DFT results

In experiments on CO2 (Pa-3), the volume is 14.82 Å³/atom (150 K, diffraction). MACE-MPA-0+D3(BJ) (machine-learned potential) predicts that CO2 in P42/mnm (remark: doubtful: it relaxed to a cell whose proportions differ from the given one's by over 8%) has an average volume per atom of 17.1 Å³ per atom.
PBEsol predicts that HfGa2-type TiAl$_2$ ((001) in-plane biaxial strain of -0.75%) has a density of states within about 0.4 eV of the Fermi energy of 0.456 states/eV per atom, a strain-induced change in total energy of 1.506 meV per atom and a mean in-plane stress σ$_∥$ (positive = tensile) of -1.894 GPa.
LDA predicts that C$_4$H$_{12}$Br$_4$FeP in F$\bar{4}$3m, No. 216 has a maximum spin magnetic moment on a single atom of 3.568 Bohr magnetons.
MACE-MPA-0 (machine-learned potential) gives Cd$_2$Al$_2$O$_5$ in R3m, No. 160 an average volume per atom of 12.1 Å³ per atom.
HSE12s gives KNa$_2$AsO$_4$ in I$\bar{4}$2m, No. 121 a calculated minimum direct band gap of 6.001 eV.
PET-OMat-S (machine-learned potential) gives Zn2Cd2S2SeTe in Aem2 an incompressibility of 50 GPa.
PBEsol predicts that AgScSe$_2$ in P3m1, No. 156 has a stiffness matrix element C13 of 56.96 GPa, a stiffness matrix element C33 of 107.1 GPa, a stiffness matrix element C44 of 12.03 GPa, a Voigt-Reuss-Hill Poisson ratio ν$_{VRH}$ of 0.381, a polycrystalline P-wave velocity of 4.032 km s⁻¹ and a transverse wave speed c$_T$ in a polycrystalline solid of 1.768 km s⁻¹.
r2SCAN predicts that Zr$_5$Te$_4$ in I4/m, No. 87 ((001) in-plane biaxial strain of -4.5%) has an ε$_⊥$ (normal to the (001) plane) of 3.822 %.
HSE06 predicts that MgZnHg2Te4 in I-42m has a calculated minimum direct band gap of 1.142 eV.
PBEsol gives CuAlTiSe$_4$ in I$\bar{4}$, No. 82 a θ$_D$ from the mean sound velocity of 213.4 K.
PET-OMAD-S (machine-learned potential) predicts that RbAgHgTe2 in I-4m2 has an average volume per atom of 31.0 Å³ per atom.
HSE06 gives Sr$_2$RhPt$_3$Si$_4$ in P$\bar{4}$m2, No. 115 a density of states within about 0.2 eV of the Fermi energy of 0.330 states/eV per atom, a Hill shear modulus of 64.90 GPa, a polycrystalline Young's modulus (Hill) of 166.8 GPa, a stiffness matrix element C11 of 205.0 GPa, a stiffness matrix element C12 of 79.75 GPa and a stiffness matrix element C13 of 101.0 GPa.